DFT results

Task: estimate the r²SCAN+rVV10 result for K2NiCl6 (No. 225).
Answer: volume 23.5 Å³ per atom

Task: estimate the vdW-DF-cx result for magnesium fluoroborate (No. 164).
Answer: volume 10.9 Å³ per atom

Task: estimate the r²SCAN result for ScNiAs (No. 194).
Answer: volume 15.8 Å³ per atom

Task: estimate the r²SCAN+rVV10 result for thallium bismuth diselenide (No. 166).
Answer: volume 30.0 Å³ per atom

Task: estimate the r²SCAN result for ordered Hg0.5Zn0.5S (No. 122).
Answer: volume 22.5 Å³ per atom

Q: What does r²SCAN+rVV10 give for TiPO3F3 (No. 14)?
A: The volume is 13.2 Å³ per atom.

Q: What does r²SCAN give for FeNi3P2 (No. 224)?
A: The volume is 11.5 Å³ per atom.

Q: What does r²SCAN give for CoCu2 (No. 164)?
A: The volume is 11.2 Å³ per atom.

Task: estimate the HSE06 result for ZnInAlSe4 (No. 82).
Answer: volume 25.9 Å³ per atom

Task: estimate the r²SCAN result for Sr2ZrSnO6 (No. 14).
Answer: volume 13.6 Å³ per atom

Q: What does r²SCAN+rVV10 give for KNa2Cu3Te3 (No. 194)?
A: The volume is 24.7 Å³ per atom.

Task: estimate the PBE result for Sm3B2N4 (No. 71).
Answer: volume 12.9 Å³ per atom

Task: estimate the HSE06 result for Rb2Pt3S4 (No. 69).
Answer: volume 25.9 Å³ per atom
Experimentally, it has a volume of 25.59 Å³/atom (diffraction).

Task: estimate the r²SCAN result for LiIn3W5O20 (No. 7).
Answer: volume 12.1 Å³ per atom

Task: estimate the r²SCAN+U result for FeVMoO7 (No. 9).
Answer: volume 19.1 Å³ per atom
In the lab, FeVMoO7 (P-1) shows a volume of 14.30 Å³/atom (153 K, diffraction).

Task: estimate the r²SCAN result for MnCrS2 (No. 115).
Answer: volume 20.6 Å³ per atom